Within DFT-LDA, the (100) surface of Ti4O5 [I4/m] (13.3 Å film) is found to have an electron work function of 2.90 eV.
the (11-20) RuIr surface [P-6m2] (4.1 Å film) was studied in DFT (PBEsol), where its electron work function equals 4.91 eV.
Within PBE+rVV10L, the (010) ordered Zr0.5Ti0.5Si surface [Pmn2_1] (13.4 Å film) is found to have an electron work function of 2.73 eV.
Within r2SCAN meta-GGA, the (010) AuIn2Sn2 surface [Fmm2] (9.7 Å film) is found to have an electron work function of 4.17 eV.
Within r2SCAN meta-GGA, the (11-20) NbWCN surface [P3m1] (8.7 Å film) is found to have an electron work function of 4.39 eV.
Within DFT (PBEsol), the (010) surface of Ca2AgGa [Amm2] (4.1 Å film) is found to have an electron work function of 2.60 eV.
The (110) surface of Co2FeSi [Fm-3m] (4.0 Å film) was studied in DFT (PBE), where its electron work function equals 4.73 eV.
the (100) ordered AlAs0.5Sb0.5 surface [P-4m2] (6.4 Å film) was studied in DFT (PBE) (remark: doubtful), where its electron work function equals 4.91 eV.
A two-dimensional structure of HfZrSe2Te2 [P2/m] (2 layers) was studied in DFT-LDA, where its electron work function equals 5.26 eV.
Within r2SCAN meta-GGA, the (110) pyrite IrO2 surface (6.9 Å film) is found to have an electron work function of 5.32 eV.
Within DFT-LDA, a (100) film of RuO2 (about 9 Å thick, with Se for the outermost O) is found to have an electron work function of 5.25 eV.
The (100) surface of TiSi [Cmmm] (10.8 Å film) was studied in DFT (PBEsol), where its electron work function equals 3.91 eV.
Within DFT (PBEsol), the (101) L10 NiFe surface [P4/mmm] (8.2 Å film) is found to have an electron work function of 4.82 eV.
the (010) ordered Ta0.5Nb0.5Ga3 surface [C2/m] (3.8 Å film) was studied in DFT (PBE), where its electron work function equals 4.23 eV.
Within DFT-LDA, a two-dimensional structure of HfSeTe [P3m1] (2 layers) (remark: doubtful) is found to have an electron work function of 5.15 eV.
the (100) WGeSi surface [Cmmm] (7.0 Å film) was studied in r2SCAN meta-GGA, where its electron work function equals 4.40 eV.
the (100) NaFeAs surface [P4/nmm] (9.7 Å film) was studied in SCAN (remark: doubtful), where its electron work function equals 3.32 eV. Experimentally, NaFeAs (P4/nmm) has a work function of 2.45 eV (on the (001) face, by laser photoemission, on a cleaved crystal).
the (001) Ag surface (6.1 Å film) was studied in DFT (PBEsol), where its electron work function equals 4.50 eV. Experiment gives it a work function of 4.64 eV (fcc, single crystal, (001) face).
Within r2SCAN meta-GGA, a (110) film of In (about 13 Å thick, with Ta for the outermost In) is found to have an electron work function of 4.72 eV.
the (010) NbSn2 surface [Fddd] (9.9 Å film) was studied in DFT-LDA, where its electron work function equals 4.02 eV.
the (001) Fe4B3 surface [C2/c] (7.5 Å film) was studied in DFT (PBE), where its electron work function equals 4.48 eV.
the (010) CuIn2 surface [C2/m] (8.6 Å film) was studied in DFT (PBEsol), where its electron work function equals 4.08 eV.
The (111) surface of Ni [Fm-3m] (10.0 Å film) was studied in AM05, where its electron work function equals 4.89 eV. Experiment gives it a work function of 5.36 eV (fcc, (111) face).
Within DFT (PBE), the (11-20) TiMoC surface [P3m1] (7.5 Å film) is found to have an electron work function of 3.55 eV.